Calculated properties

ordered PuSb<sub>0.5</sub>P<sub>0.5</sub> [P4/mmm, no. 123] / DFT-r2SCAN / volume 27.5 A^3/atom
NiCo<sub>4</sub> [I4/m, no. 87] / DFT-PBEsol / volume 10.4 A^3/atom
GaAg<sub>2</sub>Ca [R-3m, no. 166] / DFT-PBEsol / volume 21.0 A^3/atom
ordered SnPtS<sub>0.5</sub>Se<sub>3.5</sub> [Cm, no. 8] / rVV10 / volume 24.0 A^3/atom
Ga<sub>2</sub>TiF<sub>8</sub> [C2/m, no. 12] / DFT-r2SCAN / volume 13.3 A^3/atom
ordered Rb<sub>0.2</sub>K<sub>0.8</sub>F [C2/m, no. 12] / r2SCAN+D4 / volume 19.4 A^3/atom
Cu<sub>2</sub>GdSi<sub>2</sub> [I4/mmm, no. 139] / DFT-PBEsol / volume 15.5 A^3/atom; vs experiment: volume = 15.37 Å³/atom (diffraction)
MoCo3SiGe3 [P1] / DFT-PBEsol / volume 12.7 A^3/atom
Ir<sub>2</sub>NiV<sub>3</sub> [C2/m, no. 12] / SevenNet-0 (machine-learned potential) (remark: doubtful: it relaxed to a cell whose proportions differ from the given one's by over 8%) / volume 13.2 A^3/atom
Ga<sub>2</sub>Mg<sub>5</sub>Ba [Immm, no. 71] / PET-MAD-S 1.6 (machine-learned potential) / volume 25.1 A^3/atom
AuKTe<sub>2</sub> [P4/mbm, no. 127] / DFT-PBEsol / volume 32.6 A^3/atom
In<sub>4</sub>AuNi<sub>2</sub> [R-3m, no. 166] / PET-OMat-S (machine-learned potential) / volume 20.4 A^3/atom